Computed values

monoclinic ordered Cd0.6Hg0.2Zn0.2S [Cm, monoclinic]
functional: PBEsol
density: 5.370 g/cm³
mean distance to the nearest neighbour: 2.444 Å
lattice constant a: 21.12 Å
lattice constant b: 4.042 Å
lattice constant c: 5.748 Å
β of the conventional cell: 105.8 °

tetragonal ordered AlP0.5As0.5 [P-4m2, tetragonal]
functional: GLLB-SC
theoretical band gap: 2.29 eV

tetragonal Li2TaTe2 [P-4m2, tetragonal]
functional: PET-OMat-S (machine-learned potential)
remark: doubtful: it relaxed to a cell whose proportions differ from the given one's by over 8%
elastic constant C11: 18.12 GPa
elastic constant C12: 28.53 GPa
elastic constant C13: 23.07 GPa
elastic constant C33: 39.40 GPa
elastic constant C44: 2.25 GPa

monoclinic BaFe2P2Br2 [C2/m, monoclinic]
functional: PBEsol
theoretical band gap: 0.00 eV

WTa2 [P-3m1]
functional: RPBE
density of states within about 0.2 eV of the Fermi level: 0.995 states/eV per atom
mean Fermi velocity: 4.645 10⁵ m/s

In2Ga2SSe3, sheet, +1.5% biaxial strain in its plane
functional: RPBE
remark: doubtful
electron affinity: 3.93 eV

Pa3Sb4 [I-43d], +1% uniaxial strain along [110], other dimensions held
functional: r²SCAN
theoretical band gap: 0.00 eV

Cr4GaTlC2 [P-6m2]
functional: LDA
energy of formation: -0.02 eV per atom

hexagonal AlCd2InO5 [P6_3/mmc, hexagonal]
functional: PBEsol
remark: doubtful: the gap is so narrow that the bands may be inverted
hole mass (harmonic mean over directions): 2.032 m_e

orthorhombic ordered Mg0.4Zn0.6O [Imm2, orthorhombic]
functional: r²SCAN
longest distance from Mg to its first shell of neighbours: 1.970 Å

Ga2AlB3N6 [R3], at 6 GPa
functional: r2SCAN+rVV10
remark: doubtful: the result may have an error that comes from the set-up or the analysis
hole mass (harmonic mean over directions): 0.903 m_e

VCrCl6, atomically thin sheet, in-plane uniaxial ε = +1%, ⊥ shortest lattice translation, other dimensions kept constant
functional: PBEsol
remark: doubtful: a control may not isolate what it is meant to, or may not be quite as described
electron affinity: 5.74 eV

Ge2TiZrO6 [P4/mmm]
functional: SevenNet-l3i5 (machine-learned potential)
bulk modulus: 168 GPa

trigonal ordered W0.5Mo0.5Se1.5Te0.5 [P3m1, trigonal], -2.25% uniaxial deformation along [1-100]
functional: LDA
energy relative to the unstrained cell: 6.350 meV/atom
uniaxial stress, positive in tension: -4.332 GPa

ScGaN2 [P3m1], +4.5% biaxial strain in the (11-20) plane
functional: LDA
energy relative to the unstrained cell: 40.96 meV/atom
mean in-plane stress, positive in tension: 11.73 GPa

fluorite-type PtSn2
functional: PET-MAD-S 1.6 (machine-learned potential)
volume: 22.7 Å³ per atom
measured: volume = 22.25 Å³/atom (diffraction)

trigonal ordered In0.5Ga0.5Se0.75Te0.25 [P3m1, trigonal]
functional: PET-OMat-S+D3(BJ) (machine-learned potential)
lowest optical phonon at the zone centre (negative if imaginary): 17.07 cm⁻¹

A15 Zr3Au [Pm-3n]
functional: PET-OMat-S (machine-learned potential)
volume: 21.2 Å³ per atom
measured: volume = 20.64 Å³/atom (diffraction)

tetragonal LiPO2 [P4mm, tetragonal]
functional: HSE06@PBE
theoretical band gap: 1.66 eV

cubic AgSn3 [Pm-3m, cubic], shear strain of +3% between the [001] and [110] directions
functional: PBE
mean distance to the nearest neighbour: 3.267 Å
shortest distance from Sn to its first shell of neighbours: 3.267 Å
longest distance from Sn to its first shell of neighbours: 3.337 Å

HfZr2SiO8 [C2/m], -3% uniaxial strain along [100], other dimensions held
functional: PBEsol
theoretical band gap: 2.55 eV

rocksalt CaS [Fm-3m, cubic], under an applied pressure of 1.5 GPa
functional: GW (G0W0 from LDA)
theoretical band gap: 4.15 eV
measured: CaS (Fm-3m) at ambient pressure: band gap = 4.4 eV

trigonal CuZnO2 [P3m1, trigonal]
functional: SevenNet-l3i5 (machine-learned potential)
lowest optical phonon at the zone centre (negative if imaginary): 64.67 cm⁻¹

tetragonal Pb3ZnS2Te2 [P4/mmm, tetragonal]
functional: PBE
density: 7.152 g/cm³
mean distance to the nearest neighbour: 3.033 Å
lattice constant a: 4.289 Å
lattice constant c: 12.70 Å
mean distance from the Zn site to its 4 nearest neighbours: 3.033 Å

tetragonal ordered Sc0.75In0.125Al0.125N [P-42m, tetragonal]
functional: PET-OMAD-S (machine-learned potential)
elastic constant C44: 66.67 GPa
Poisson's ratio (Hill average): 0.354
longitudinal speed of sound in a polycrystal: 7.287 km/s
transverse speed of sound in a polycrystal: 3.467 km/s
elastic Debye temperature: 483.9 K

orthorhombic ordered In0.5Ga0.5Se0.25Te0.75 [Fmm2, orthorhombic], +1.5% uniaxial deformation along [010]
functional: SevenNet-l3i5 (machine-learned potential)
energy relative to the unstrained cell: 0.563 meV/atom
uniaxial stress, positive in tension: 0.389 GPa

normal spinel Mg2TiO4
functional: PBEsol
volume: 10.5 Å³ per atom

trigonal SiO2 [P3_121, trigonal]
functional: LDA
lattice constant a: 4.877 Å
lattice constant c: 5.382 Å
density: 2.700 g/cm³
mean distance to the nearest neighbour: 1.613 Å
measured: a = 4.913, c = 5.405 Å (alpha quartz, 298 K, X-ray powder diffraction), density = 2.648 g/cm³ (α-quartz)

Nb2CAl MAX phase
functional: WC
theoretical band gap: 0.00 eV
measured: band gap = 0 eV (a metal, no gap)

trigonal Ga2NP [P3m1, trigonal]
functional: PBE
elastic constant C33: 234.6 GPa
elastic constant C44: 50.91 GPa

orthorhombic RhAl7 [Pmmm, orthorhombic]
functional: LDA
density of states within about 0.2 eV of the Fermi level: 0.322 states/eV per atom

orthorhombic CdHg2Se3 [C222, orthorhombic]
functional: MACE-MPA-0 (machine-learned potential)
energy of formation: -0.35 eV per atom